Q: What does HSE06@PBE give for c-boron arsenide?
A: The calculated bandgap is 1.83 eV.
Experimentally, it has a band gap of 1.82 eV (cubic (zinc blende), single crystal, 300 K, UV-visible absorption).

Task: estimate the DFT-PBE result for the (10-10) surface of Pt2Al3 in P-3m1 (10.9 Å film).
Answer: calculated bandgap 0.00 eV